DFT results

crystal & space group & case & theory & remark & result & observed \\
\hline
Ge3SSeTe & Cm & point defect Sb_Se, site fraction 1/4 & LDA & doubtful: it includes the strain energy of another functional's geometry & substitution energy 1.0 eV & - \\
A15 Nb$_{3}$Pb & - & - & rev-vdW-DF2 & - & volume 20 Å³/atom & volume = 18.30 Å³/atom (diffraction) \\
NaMg$_{4}$LaBi$_{4}$ & P2/m & - & PBEsol & - & shear modulus (Hill average) 21.24 GPa; Young's modulus (Hill average) 53.34 GPa & - \\
ordered Ga$_{0.5}$Al$_{0.5}$Bi(11-20) & P3m1 & 8.9 Å thick layer & PBEsol & - & calculated band gap 0.6 eV & - \\
TaWS$_{4}$ & P-6m2 & antimony-for-tungsten substitution, site fraction 1/4 & LDA & doubtful: it includes the strain energy of another functional's geometry & substitution energy 4.8 eV & - \\
NaAgF$_{2}$ & P4/mmm & - & PBEsol & - & density 5.009 g/cm³; mean distance to the nearest neighbour 2.396 Å; mean distance from Ag to its 6 nearest neighbours 2.410 Å; mean distance from Na to its 6 nearest neighbours 2.410 Å & - \\
Ag$_{6}$AsNO$_{8}$ & P23 & - & PBE & - & volume 14 Å³/atom & - \\
CdBe$_{4}$S$_{3}$Se$_{2}$(11-20) & R3m & 7.2 Å thick layer & r²SCAN & - & surface energy 0.4 J/m2 & - \\
Nb2WTaMo & Amm2 & - & PET-OMat-S (machine-learned potential) & - & bulk modulus 211 GPa & - \\
Mg$_{5}$ZnO$_{6}$(010) & Cmmm & 19.0 Å thick layer & PBEsol & - & electron affinity 1.9 eV & - \\
MnBi$_{2}$Te$_{4}$ & R-3m & - & vdW-DF-cx & - & net moment 0.7 μB/atom & - \\
zinc-blende CdTe & F-43m & - & PBEsol & - & volume 34 Å³/atom & volume = 34.01 Å³/atom (diffraction) \\
ordered Ga$_{0.5}$Al$_{0.5}$(10-10) & R-3m & 8.4 Å thick layer & PBE & - & calculated band gap 0.0 eV & - \\
TiCoSi & Pnma & - & PBEsol & - & volume 13 Å³/atom & - \\
NiRh$_{3}$Cu$_{2}$Al$_{2}$ & Fmm2 & - & r²SCAN & - & density of states within about 0.4 eV of the Fermi level 0.768 states/eV per atom & - \\
Al5P3Sb2 & I-4m2 & (100) surface, 4.1 Å film & PET-OMat-S+D3(BJ) (machine-learned potential) & - & surface energy 0.8 J/m2 & - \\